First-principles data

Hf2NiIr5 (space group Pbam, orthorhombic)
functional: r2SCAN
theoretical band gap with spin-orbit coupling: 0.00 eV

Ag6Te2Se (space group C2/m, monoclinic)
functional: r2SCAN
theoretical band gap with spin-orbit coupling: 0.00 eV

AuCrTe4 (space group P2/m, monoclinic)
functional: r2SCAN+rVV10
theoretical band gap with spin-orbit coupling: 0.00 eV

Li4TaO4 (space group I4/m)
functional: r2SCAN
theoretical band gap with spin-orbit coupling: 0.00 eV

1T-nickel ditelluride (space group P-3m1, trigonal)
functional: r2SCAN+rVV10
theoretical band gap with spin-orbit coupling: 0.00 eV
experimental value: band gap 0 eV (a metal, no gap)

Pa3P4 (space group I-43d, cubic)
functional: r2SCAN
theoretical band gap with spin-orbit coupling: 0.00 eV

ThCu2 (space group P6/mmm, hexagonal)
functional: r2SCAN
theoretical band gap with spin-orbit coupling: 0.00 eV

Ag2AuF8 (space group C2/m, monoclinic)
functional: r2SCAN
theoretical band gap with spin-orbit coupling: 0.00 eV

Ge2Sb2Se5 (space group P-3m1)
functional: r2SCAN+rVV10
theoretical band gap with spin-orbit coupling: 0.00 eV

Sr4FePtO8 (space group Cmmm, orthorhombic)
functional: r2SCAN+U
theoretical band gap with spin-orbit coupling: 0.00 eV

Ag3ReCl8 (space group C222, orthorhombic)
functional: r2SCAN+rVV10
theoretical band gap with spin-orbit coupling: 0.00 eV

MnP-type PtGe (space group Pnma)
functional: r2SCAN
theoretical band gap with spin-orbit coupling: 0.00 eV
experimental value: band gap 0 eV (a metal, no gap)

NiPt8 (space group I4/mmm, tetragonal)
functional: r2SCAN
theoretical band gap with spin-orbit coupling: 0.00 eV